Simulation summary

Compound	Symmetry	Case	Functional	Remark	Volume [Å³ per atom]	measured
MoN2	P-6m2	-2% biaxial strain in the (0001) plane	DFT (PBEsol)	-	9	-
K$_{2}$SrSnTe$_{4}$	I$\bar{4}$2m, #121	-0.75% [100] uniaxial strain	DFT-LDA	-	33	-
CaZnSn	P6$_{3}$/mmc, #194	-	DFT-LDA	-	23	CaZnSn (P63mc): volume = 23.86 Å³/atom (diffraction)
TaMoRh$_{6}$	P$\bar{6}$m2, #187	-	DFT (PBEsol)	-	14	-
AgPt$_{3}$Cu$_{2}$Al$_{2}$	Fmmm, #69	-	r²SCAN+SOC	-	14	-
Cr$_{5}$NiPt$_{2}$N$_{2}$	I4/mmm, #139	-	PET-OMat-S (machine-learned potential)	-	12	-
FeRhNi$_{4}$	Amm2, #38	-	HISS	doubtful	13	-
chalcopyrite zinc tin phosphide	I$\bar{4}$2d, #122	ε$_{biax}$ = +2.4% in the (100) plane	DFT (r2SCAN)	-	23	-
FeCoTe₂	P3̄m1	-	SOGGA	-	16	-
TiVS4	P2/m	-	r²SCAN+D3(BJ)	-	18	-
RuIrGeSi	P4mm, #99	-	PET-OMat-S (machine-learned potential)	-	14	-
Ca$_{4}$La$_{2}$AlInO$_{2}$	I4/mmm, #139	-	hybrid DFT (HSE06)	-	24	-
CoNi$_{2}$Al$_{3}$	P4/mmm, #123	-	MS-PBEl	-	12	-
InB$_{6}$P$_{7}$	Imm2, #44	-	DFT (PBEsol)	-	13	-
ε-Au$_{3}$In	-	ε$_{biax}$ = +1.5% in the (001) plane	MS0	-	18	unstrained Au3In (Pmmn): volume = 17.98 Å³/atom (diffraction)
BaSrPdAl	R3m, #160	-	PET-OMat-S (machine-learned potential)	-	37	-
Sc$_{2}$GeSe	R$\bar{3}$m, #166	-	PET-MAD-S 1.6 (machine-learned potential)	-	21	-
LuScB2O6	R-3	-0.5% uniaxial strain along [0001]	CAM-B3LYP	-	11	-
Si5C	P3m1	-1.6% biaxial strain in the (0001) plane	DFT-LDA	-	16	-
Ti$_{4}$As$_{4}$Te$_{3}$Se	C2, #5	-	DFT (r2SCAN)	-	20	-
NaRb$_{2}$TlBr$_{6}$	R$\bar{3}$, #148	-	DFT (PBEsol)	-	34	-
CNH6F	R3m	+1.5% biaxial strain in the (0001) plane	HSE06+D3	-	8	-
Cu$_{2}$CdGeS$_{2}$Te$_{2}$	Fmm2, #42	-	DFT (PBEsol)	-	23	-
La3N2Se	C2/m	-	MACE-MPA-0 (machine-learned potential)	-	22	-
CdCN2	R-3m	-	hybrid DFT (HSE06)	-	13	volume = 13.10 Å³/atom (diffraction)
NdInO	P4/nmm, #129	-	DFT (PBEsol)	-	22	-
CrNiO$_{3}$	R$\bar{3}$, #148	-	CHGNet 0.3.0 (machine-learned potential)	-	10	-
HgPb$_{3}$S$_{2}$Te$_{2}$	Cm, #8	-	HISS	-	33	-
ZrTi$_{2}$Ag	P4/mmm, #123	-	DFT (PBEsol)	-	18	-
MgY$_{2}$O$_{4}$	Cmcm, #63	-	MACE-MPA-0 (machine-learned potential)	-	13	-
Cu$_{2}$CdSnSSe$_{3}$	Cm, #8	+3% [010] uniaxial strain	hybrid DFT (HSE06)	-	24	-
MgLaPt$_{2}$Zn$_{2}$	P$\bar{3}$m1, #164	-	DFT (PBEsol)	-	19	-